ZnAl2SeTe3 (space group P1, #1), -2.25% [001] uniaxial strain; r2SCAN+SOC; calculated E_gap: 1.9 eV
Cs2CdSnBr6 (space group Fm-3m, #225), using the Cs2CdSnCl6 cell parameters; MS2; calculated E_gap: 1.0 eV
Ti2IrN (space group R-3m); r2SCAN; density of electronic states g(E) within roughly 0.2 eV on either side of the Fermi level: 0.675 states/eV per atom; Fermi velocity averaged over the Fermi surface: 3.981 10⁵ m/s; unscreened plasma energy averaged over polarisation directions: 5.333 eV; ωp (basal plane): 6.138 eV; mean ρ0 × λ over crystal directions: 8.130 10⁻¹⁶ Ω m²; ρ0λ within the basal plane: 6.281 10⁻¹⁶ Ω m²
Sr2CN2ClBr (space group Cm, #8); HSE06; a-axis length: 9.783 Å; length of lattice vector b: 4.310 Å; unit cell dimension c: 7.484 Å; ρ: 3.508 g/cm³; average nearest-neighbour interatomic distance: 2.152 Å; conventional unit cell angle β: 97.26 °
cesium hydrosulfide (space group P21/m, #11), using the RbHS cell parameters; HISS+SOC; calculated Eg^dir: 4.809 eV
Zr3N2 (space group R-3m, #166), 4.5 GPa; rMS-RPBEl; density of electronic states g(E) within roughly 0.2 eV on either side of the Fermi level: 0.478 states/eV per atom
ScInAl2N4 (space group R-3m, #166), (0001) in-plane biaxial strain of -1.2%; HSE06; calculated Eg^dir: 3.523 eV
LiZnP (space group P63mc); HLE16; mean clamped-ion dielectric constant: 8.537; long-wavelength index of refraction (isotropic average): 2.922; double refraction (ne − no): 0.075
CsTlZrBr6 (space group R3, #146); LDA (remark: doubtful: the cell and its end members may not have kept one structure); mixing energy relative to Tl2ZrBr6 and Cs2ZrBr6 in the R-3 structure: 9.149 meV atom⁻¹
Al4P2AsSb (space group I-4, #82); r2SCAN; K0: 77 GPa
Li2TlAsI6 (space group R-3, #148), +1% [0001] uniaxial strain; r2SCAN (remark: without LO-TO splitting); highest Γ-point phonon frequency: 237 cm-1
2H-molybdenum ditelluride, shear strain of +1.2% between the [11-20] and [0001] directions; HSE06; calculated E_gap: 1.2 eV [lab value: unstrained MoTe2 (2H, P63/mmc): band gap = 1.0 eV (indirect, bulk)]
BaCuP (space group I41md, #109); r2SCAN; me*: 0.16 m_0
SrCaNBr (space group P63mc, #186), using the SrCaNI cell parameters; r2SCAN; average nearest-neighbour interatomic distance: 2.763 Å; average distance from the Br site to its 6 nearest neighbors: 3.334 Å
D019 Ni3Sn; r2SCAN; bulk resistivity at room temperature: 12 μΩ·cm [lab value: resistivity = 6.5 μΩ cm (single crystal, 300 K, resistivity with current along c)]
MoPt2-type WPt2, -0.75% [100] uniaxial strain; r2SCAN; first-shell W bond distance (max.): 2.796 Å; mean lateral strain ε_lat: 0.210 %
HfCo2Cu (space group P4/mmm, #123); r2SCAN; V/N: 13 A^3/atom
silver nickelate (space group C2/m, #12); PBEsol; density of electronic states g(E) within roughly 0.4 eV on either side of the Fermi level: 0.631 states/eV per atom; largest normal-mode wavenumber at the simulation cell's Brillouin-zone center: 535.6 cm-1
CdAl4N4Te (space group R3m, #160); PET-OMAD-S (machine-learned potential); V/N: 14 A^3/atom
Cu2CdSiSSe3 (space group Cm, #8); HSE06; calculated E_gap: 1.7 eV
La2In3AgS8 (space group Imm2); LDA (remark: doubtful: it includes the strain energy of another functional's geometry); ΔEf: -1.1 eV atom⁻¹
Hf2ZnGa3 (space group R-3m, #166); HSE06 (remark: doubtful: it includes the strain energy of another functional's geometry); ΔEf: -0.4 eV atom⁻¹
TiNbCSi (space group Pmm2); vdW-DF2; calculated E_gap: 0.0 eV
CsAgSnCl6 (space group P312, #149); rSCAN; calculated E_gap: 2.3 eV
TiVNb2N2 (space group Imm2); PET-OMAD-S (machine-learned potential); isotropic shear modulus μ (Hill approximation): 90.34 GPa; Hill-averaged Young's modulus: 235.8 GPa; isotropic Poisson ratio (VRH): 0.305; vL (polycrystal): 6.805 km/s; vt (polycrystal): 3.605 km/s; Debye temperature from elastic constants: 517.6 K
MoRh2 (space group P63/mmc); SevenNet-0 (machine-learned potential); K0: 253 GPa
NiRhCu8 (space group P2/m); PET-OMat-S (machine-learned potential); K0: 157 GPa
SrCa2Ga4 (space group Immm, #71), (001) in-plane biaxial strain of +1.2%; HSE06; lowest ω_opt(Γ) (< 0 if imaginary): 66.06 cm-1
Hf2AuC (space group R3m, #160); HSE12s; calculated E_gap: 0.0 eV
TiIrMgAl (space group F-43m, #216); HSE06; calculated Eg^dir: 1.823 eV
half-Heusler VCoGe; PBE0-1/3; calculated E_gap: 2.7 eV
Na2Pt2P2SO7 (space group Cm); HSE06; calculated E_gap: 3.5 eV